Simulation summary

When VRu2NiSi2 (Pmc21) is calculated with SevenNet-0 (machine-learned potential), the bulk modulus B is 195 GPa.
When YZn2 (#227) is calculated with DFT-r2SCAN, the bulk modulus B is 76 GPa.
We ran PET-OMat-S (machine-learned potential) on rock-salt BaSe (Fm-3m) (at 0.5 GPa) and found that its bulk modulus B is 37 GPa. As measured, BaSe (Fm-3m) at ambient pressure has a bulk modulus of 43.4 GPa.
We ran PET-MAD-S 1.6 (machine-learned potential) on ScTaP2 (P3m1) and found that its bulk modulus B is 129 GPa.